In the lab, CrSi2 (P6222) shows a Debye temperature of 793 K (single crystal, from elastic constants, from the single-crystal elastic constants of Nakamura). According to DFT-PBE, tetragonal chromium disilicide (CrSi2) (I4/mmm) has an elastic Debye temperature θD of 836.2 K.
According to DFT-PBEsol, tetragonal ordered Mo0.5W0.5Se3 (P4mm) (remark: doubtful: it includes the strain energy of another functional's geometry) has a formation enthalpy of 0.21 eV per atom.